DFT results

Compound, Space group, observed, Method, Remark, Volume [Å³ per atom]
LaCoAl, Pbcm, -, DFT-PBEsol, -, 19.1
Au₅Cu, No. 189, -, r2SCAN+SOC, -, 16.5
PbSe, No. 194, "PbSe (Fm-3m): volume 28.67 Å³/atom (298 K, diffraction)", PET-OMat-S (machine-learned potential), -, 30.1
Pd₅Zn₆, No. 12, -, r2SCAN+D3(BJ), -, 14.4
Sn₄Sb₃AsS₂Te₈, No. 8, -, rev-vdW-DF2, -, 30.1
Pt₆AlGa, No. 121, -, MACE-MPA-0 (machine-learned potential), -, 15.2
CaMg₅Sn₆, No. 12, -, MACE-MPA-0 (machine-learned potential), doubtful, 24.6
AlIn2GaSe2S2, Cm, -, rev-vdW-DF2, -, 23.9
Au₈Sn, No. 139, -, MS-B86bl, -, 17.6
Ti₃CuAl₂, No. 10, -, EAM (force field), -, 16.5
CaHgO2, R-3m, -, DFT (r2SCAN), -, 17.2
WMoSSe3, Pm, -, r2SCAN+D3(BJ), -, 19.9
BaPdSn3, I4mm, -, DFT (r2SCAN), -, 27.3
Ba3Sr3ZrO8, C2/m, -, SOGGA11, -, 19.6
KLaZr2O6, C2/m, -, r2SCAN-L, -, 19.0
IrNi₅Zn₆, No. 65, -, DFT (r2SCAN), -, 11.9
Cd₄Se₂STe, No. 8, -, Stillinger-Weber (force field), -, 28.4
Be₂Cd₂STe₃, No. 25, -, hybrid DFT (HSE06), -, 25.9
InGaSSe, No. 156, -, HSE06+D3, -, 25.8
Mg₄GaSn₅, No. 123, -, r2SCAN+D3(BJ)-ATM, -, 23.0
Nb₄Ru, No. 12, -, DFT-PBEsol, -, 16.5
Zr2V3Pt, P63/mmc, -, DFT (r2SCAN), -, 16.6
UPdSn, No. 194, -, DFT (r2SCAN), -, 20.9
Hf₂VTa₂C₅, No. 8, -, hybrid DFT (HSE06), -, 11.1